Co3Al4 in I4/mmm
functional: SevenNet-l3i5 (machine-learned potential)
atomic volume: 12.5 Å³ per atom

NbIrSi in Pnma
functional: r2SCAN+SOC
atomic volume: 14.8 Å³ per atom
experimental value: volume = 14.76 Å³/atom (diffraction)

Ta6W5Nb in Immm, (001) plane strained biaxially by -1.5%
functional: PET-OMAD-S (machine-learned potential)
atomic volume: 16.5 Å³ per atom

Cu12Si5 in R32
functional: GGA-PBEsol
atomic volume: 12.1 Å³ per atom

Ba4CuAgSc2O8 in I4/mmm
functional: MACE-MPA-0 (machine-learned potential)
atomic volume: 20.2 Å³ per atom

Cu10AlIn in P-62m
functional: r²SCAN
atomic volume: 12.5 Å³ per atom

CrFe6Ge6 in P6/mmm
functional: PET-OMat-S (machine-learned potential)
atomic volume: 13.4 Å³ per atom

In2Ga3As5 in Imm2, (001) plane strained biaxially by +2%
functional: GGA-PBEsol
atomic volume: 25.3 Å³ per atom

FeInO4 in P21/c
functional: GGA-PBEsol
atomic volume: 10.7 Å³ per atom

CuZn2P2O8 in P-1
functional: GGA-PBEsol
atomic volume: 11.1 Å³ per atom

LiMn3C in Pm-3m
functional: GGA-PBEsol
atomic volume: 10.9 Å³ per atom

Ti8SnGeN4O2 in Imm2, (001) plane strained biaxially by -1.2%
functional: r²SCAN
atomic volume: 11.5 Å³ per atom